| Compound | Symmetry | Case | Theory | Remark | Result | measured |
|---|---|---|---|---|---|---|
| cubic magnesium peroxide | - | - | HSE06 | - | theoretical widest gap near the Fermi level 6.351 eV; theoretical gap between filled and empty levels 6.351 eV | MgO2 (Pa-3): optical gap 4.41 eV (nanostructure, UV-Vis absorption) |
| BeHg3Te4 | P-43m | neutral Hg vacancy, 32-atom cell | r2SCAN | - | theoretical widest gap near the Fermi level 0.583 eV; theoretical gap between filled and empty levels 0.000 eV | - |
| CsCd4P3 | #123 | neutral H interstitial defect, 32 atoms per supercell | HSE06 | - | theoretical widest gap near the Fermi level 1.147 eV; theoretical gap between filled and empty levels 0.000 eV | - |
| Sr2MgS3 | #164 | neutral Li interstitial defect, 24 atoms per supercell | PBEsol | - | theoretical widest gap near the Fermi level 2.373 eV; theoretical gap between filled and empty levels 0.000 eV | - |
| InGaO3 II | - | - | HSE06 | - | theoretical widest gap near the Fermi level 3.306 eV; theoretical gap between filled and empty levels 3.306 eV | InGaO3 (β-Ga2O3 type, C2/m): band gap 3.3 eV (approximate) |
| Cd7STe6 | #160 | - | HSE06 | - | theoretical widest gap near the Fermi level 1.182 eV; theoretical gap between filled and empty levels 1.182 eV | - |
| Rb2Mn3O4 | #2 | Al atom occupying a Mn lattice site (site 2 of 2), substitution level 1/12 | r²SCAN+rVV10 | not the ground state; doubtful | theoretical widest gap near the Fermi level 0.284 eV | - |
| hexagonal mercuric oxide | - | Te atom occupying an O lattice site, substitution level 1/12 | HSE06+D3(BJ) | - | theoretical widest gap near the Fermi level 1.851 eV; theoretical gap between filled and empty levels 1.851 eV | undoped HgO (Pnma): band gap 2.19 eV (photoconductivity) |
| Pt2Se3Te | - | 2D sheet | LDA | - | theoretical widest gap near the Fermi level 0.359 eV; theoretical gap between filled and empty levels 0.359 eV | - |
| scheelite lutetium orthovanadate | - | Ag atom occupying a vanadium lattice site, substitution level 1/4 | HISS | doubtful | theoretical widest gap near the Fermi level 2.563 eV | undoped LuVO4 (I41/amd): band gap 3.76 eV (optical absorption) |
| Pb5Sn3SSe7 | #6 | - | LDA | - | theoretical widest gap near the Fermi level 0.246 eV; theoretical gap between filled and empty levels 0.246 eV | - |
| 6H hexagonal perovskite Ba3SrTa2O9 | - | neutral Sr antisite on the Ta site, 30 atoms per supercell | HSE06 | doubtful: the cell, or its vacuum, may be too small for this result | theoretical widest gap near the Fermi level 2.322 eV; theoretical gap between filled and empty levels 1.584 eV | - |
| Cs3ZnH5 | #140 | Hg atom occupying a Zn lattice site, substitution level 1/4 | LDA | - | theoretical widest gap near the Fermi level 2.415 eV; theoretical gap between filled and empty levels 2.415 eV | - |
| Pb3Hf2SnO9 | P3m1 | - | HSE12s | - | theoretical widest gap near the Fermi level 4.332 eV; theoretical gap between filled and empty levels 4.332 eV | - |
| BSF | P21/m | Br substituting for S, 1 in 16 | rev-vdW-DF2 | doubtful: the k-mesh, or the interpolation on it, may be too coarse | theoretical widest gap near the Fermi level 2.919 eV | - |
| bismuth telluride | - | 2D sheet | HSE06 | - | theoretical widest gap near the Fermi level 1.529 eV; theoretical gap between filled and empty levels 1.529 eV | - |
| rock-salt tin selenide | #225 | - | HSE06 | - | theoretical widest gap near the Fermi level 0.248 eV; theoretical gap between filled and empty levels 0.248 eV | SnSe (Pnma): band gap 0.9 eV (approximate) |
| strontium molybdate | #15 | Te atom occupying a Mo lattice site, substitution level 1/4 | DD-RSH-CAM | - | theoretical widest gap near the Fermi level 7.166 eV; theoretical gap between filled and empty levels 7.166 eV | - |
| TaIrSi | #216 | - | PBEsol | - | theoretical widest gap near the Fermi level 0.740 eV; theoretical gap between filled and empty levels 0.740 eV | - |
| LaSc3O6 | #146 | neutral vacant Sc site (site 1 of 3), 40 atoms per supercell | HISS | - | theoretical widest gap near the Fermi level 3.529 eV; theoretical gap between filled and empty levels 2.852 eV; net spin moment of the cell 3 μB; largest spin moment on one atom 0.722 μB | - |
| Al3N2P | #119 | neutral vacant P site, 54 atoms per supercell | LDA | - | theoretical widest gap near the Fermi level 0.541 eV; theoretical gap between filled and empty levels 0.000 eV | - |
| In7GaP8 | Fmm2 | neutral P-on-In antisite (site 2 of 3), 32-atom cell | r²SCAN+D3(BJ)-ATM | - | theoretical widest gap near the Fermi level 0.471 eV; theoretical gap between filled and empty levels 0.178 eV | - |
| rhombohedral barium cyanamide | - | Al atom occupying a C lattice site, substitution level 1/12 | HSE06 | - | theoretical widest gap near the Fermi level 2.438 eV; theoretical gap between filled and empty levels 0.722 eV; net spin moment of the cell 1 μB; largest spin moment on one atom 0.366 μB | - |
| 15R-silicon carbide | - | - | r²SCANh | - | theoretical widest gap near the Fermi level 2.915 eV; theoretical gap between filled and empty levels 2.915 eV | band gap 3.0 eV (15R, indirect) |